Computed values

According to MACE-MPA-0 (machine-learned potential), rock-salt LaN has a volume of 18.6 Å³/atom. Measurements on it find a volume of 18.30 Å³/atom (diffraction). At the DFT (PBE) level, TaNbC2 [P-6] (remark: doubtful: the cell's symmetry or starting geometry may have kept it from a lower structure) shows a bulk modulus of 251 GPa. At the DFT (PBEsol) level, a neutral O-site vacancy (V_{O}) (site 1 of 3) in GeTi3O8 [No. 12] (48-atom host supercell, chemical potentials taken from the elemental phases) shows a formation energy of 3.94 eV. At the PBEsol+D3 level, Al4Se3S [P3m1] shows a calculated widest gap near the Fermi level of 1.085 eV and a calculated gap between filled and empty levels of 1.085 eV.